Q: What does r2SCAN0 give for L21 MnRu2Si?
A: The lattice parameter a is 5.876 angstrom.
In experiments on it, a = 5.887 Å (powder).